Computed values

In the lab, undoped CsGdZnTe3 (Cmcm) shows a band gap of 2.13 eV (single crystal, single-crystal optical absorption).
Task: estimate the r2SCAN0 result for a neutral Gd vacancy in CsGdZnTe3 (Cmcm) (36-atom cell) (remark: doubtful: the k-mesh, or the interpolation on it, may be too coarse).
Answer: calculated largest gap near E_F 1.683 eV

Q: What does r²SCAN give for a neutral Se vacancy (site 3 of 5) in MgZn6Se5Te2 (R3m) (42-atom cell, from the pure elements)?
A: The ΔE_f is 4.07 eV.

Task: estimate the HSEsol result for Ir4Ni (C2/m, No. 12).
Answer: DOS within ~0.4 eV of E_F 0.873 states/eV per atom

Task: estimate the TASK result for N substituting for O in KRhO2 (R-3m) (12.5% N).
Answer: net spin magnetisation per cell 0.999 Bohr magnetons and maximum atom-resolved spin moment 0.328 Bohr magnetons

Task: estimate the DFT-LDA result for the (10-10) surface plane of Ga2Ir (P-62m, No. 189) (12.3 Å thick).
Answer: DOS within ~0.2 eV of E_F 0.442 states/eV per atom

Task: estimate the SOGGA result for a H_{i}^0 center in SSeSn (R3m, No. 160) (relative to the pure elements, supercell of 24 atoms) (remark: doubtful: it includes the strain energy of another functional's geometry).
Answer: ΔE_f 0.15 eV

Q: What does HSE give for the (010) surface plane of HgSSeZn (Pm, No. 6) (14.1 Å thick)?
A: The calculated bandgap is 1.78 eV.

Q: What does GGA-PBEsol give for CrMnNi4 (Amm2, No. 38) (remark: doubtful)?
A: The average distance from Mn to its 12 nearest neighbors is 2.463 Å.

Task: estimate the rev-vdW-DF2 result for an atomically thin sheet of Ge2SeTe (R3m, No. 160) (thickness 1 layer).
Answer: E_form -0.03 eV atom⁻¹

Task: estimate the r²SCAN result for a V_{Fe}^0 center (next to 6 Fe and 2 Ni) in Co2Fe5Ni (Pm, No. 6) (32-atom simulation cell).
Answer: DOS within ~0.4 eV of E_F 0.607 states/eV per atom, spin polarization around the Fermi energy -56.99 %, net spin magnetisation per cell 71.12 Bohr magnetons and maximum atom-resolved spin moment 3.048 Bohr magnetons

Q: What does HSE06+D3(BJ) give for Pt4S3Se3Te2 (P1, No. 1)?
A: The DOS within ~0.4 eV of E_F is 0.193 states/eV per atom.

Task: estimate the r²SCAN result for PdRh5Y6 (Cmmm, No. 65).
Answer: unit-cell edge length a 4.837 Å, length of lattice vector b 14.51 Å and lattice parameter c 6.896 Å

Q: What does HLE16 give for the (001) surface plane of cobalt phosphoselenide (CoPSe) (Pbca, No. 61) (11.1 Å thick)?
A: The CBM depth below vacuum is 5.82 eV.

Task: estimate the PBEsol+DMFT result for a V_{Ga}^0 center in GaMn2W (Fm-3m, No. 225) (32-atom simulation cell).
Answer: largest lasting magnetic moment of any d shell in the paramagnetic regime 1.050 Bohr magnetons and highest instantaneous on-site magnetic moment of the d electrons 2.194 Bohr magnetons

Task: estimate the HSE03 result for the (11-20) surface plane of Cu2Hf (P6/mmm, No. 191) (10.6 Å thick).
Answer: electron work function 4.12 eV

Q: What does HSE give for a neutral Pd-on-Ag antisite in CaPd2Ag4 (I4/mmm) (28-atom cell, from the pure elements) (remark: doubtful: it includes the strain energy of another functional's geometry)?
A: The ΔE_f is -0.48 eV.